First-principles data

trigonal Sn2Ge3Si3 (P3m1), under an applied pressure of 4 GPa | PET-OMAD-S (machine-learned potential) (remark: without LO-TO splitting) | highest Γ-point phonon frequency: 464 1/cm
trigonal HgZn5STe5 (P3m1) | Stillinger-Weber (force field) (remark: without LO-TO splitting) | highest Γ-point phonon frequency: 392 1/cm
FeInGaO4 (R3m) | SevenNet-l3i5 (machine-learned potential) (remark: not the ground state; without LO-TO splitting) | highest Γ-point phonon frequency: 576 1/cm
Ca2CuFeO4 (P4/mmm) | rigid-ion Morse (force field) (remark: doubtful: it relaxed to a cell whose proportions differ from the given one's by over 8%; without LO-TO splitting) | highest Γ-point phonon frequency: 684 1/cm
orthorhombic Mg4HfTiS8 (P2221) | MACE-MPA-0+D3(BJ) (machine-learned potential) (remark: without LO-TO splitting) | highest Γ-point phonon frequency: 391 1/cm
tetragonal ZrOS (I-4m2) | MACE-MPA-0 (machine-learned potential) (remark: without LO-TO splitting) | highest Γ-point phonon frequency: 486 1/cm
tetragonal CoNiCu (I4mm) | MACE-MPA-0 (machine-learned potential) (remark: without LO-TO splitting) | highest Γ-point phonon frequency: 233 1/cm
cubic AuAl (Fd-3m) | SCAN (remark: without LO-TO splitting) | highest Γ-point phonon frequency: 244 1/cm
trigonal Ir3Ag2Cu (P3m1) | PET-OMat-S (machine-learned potential) (remark: without LO-TO splitting) | highest Γ-point phonon frequency: 215 1/cm
wurtzite SiGe (P63mc), +1% uniaxial strain along [1-100] | Tersoff (force field) (remark: without LO-TO splitting) | highest Γ-point phonon frequency: 445 1/cm; vs measured: Si0.5Ge0.5 (diamond-type random alloy, Fd-3m): highest zone-centre phonon 490 cm⁻¹ (film, 300 K, Raman scattering)
monoclinic NbOI2 (C2), uniaxially strained by -3% along [001], zero transverse strain | r²SCAN+rVV10 (remark: without LO-TO splitting) | highest Γ-point phonon frequency: 472 1/cm; vs measured: unstrained NbOI2 (C2): highest zone-centre phonon 612 cm⁻¹ (Raman)
orthorhombic BaSrTi2O6 (Imm2) | DFT (PBEsol) (remark: without LO-TO splitting) | highest Γ-point phonon frequency: 793 1/cm
trigonal Zn3S2Te (P3m1) | Stillinger-Weber (force field) (remark: without LO-TO splitting) | highest Γ-point phonon frequency: 445 1/cm
orthorhombic Sc2AlN3 (Immm), biaxial ε∥ = -3%, (001) plane | DFT (PBEsol) (remark: without LO-TO splitting) | highest Γ-point phonon frequency: 651 1/cm
TiSi (Cmmm), -3.6% uniaxial strain along [001] | MACE-MPA-0 (machine-learned potential) (remark: without LO-TO splitting) | highest Γ-point phonon frequency: 394 1/cm
Sb2Se2Te (R3m), -1.5% biaxial strain in the (0001) plane | PET-MAD-S 1.6+D3(BJ) (machine-learned potential) (remark: without LO-TO splitting) | highest Γ-point phonon frequency: 199 1/cm
t-Te | PET-OMat-S (machine-learned potential) (remark: without LO-TO splitting) | highest Γ-point phonon frequency: 132 1/cm; vs measured: highest zone-centre phonon 142 cm⁻¹ (Raman)
monoclinic CuZn3O4 (Pm) | MACE-MPA-0 (machine-learned potential) (remark: without LO-TO splitting) | highest Γ-point phonon frequency: 496 1/cm
tetragonal ScHf2TaO8 (I-4), biaxial ε∥ = +2%, (001) plane | DFT (PBEsol) (remark: without LO-TO splitting) | highest Γ-point phonon frequency: 776 1/cm
trigonal Ge7Si (P3m1), biaxial ε∥ = +2%, (0001) plane | PET-MAD-S 1.6 (machine-learned potential) (remark: without LO-TO splitting) | highest Γ-point phonon frequency: 383 1/cm
beta-SnSe, biaxial ε∥ = +2%, (010) plane | DFT-LDA (remark: without LO-TO splitting) | highest Γ-point phonon frequency: 173 1/cm
Pb2ZrTiO6 (Pmm2) | DFT (PBE) (remark: without LO-TO splitting) | highest Γ-point phonon frequency: 718 1/cm
hexagonal NbWS4 (P-6m2), +4.5% biaxial strain parallel to (0001), zero out-of-plane strain | GFN1-xTB (tight binding) (remark: without LO-TO splitting) | highest Γ-point phonon frequency: 401 1/cm
InAsO4 (P3121) | MACE-MPA-0 (machine-learned potential) (remark: without LO-TO splitting) | highest Γ-point phonon frequency: 875 1/cm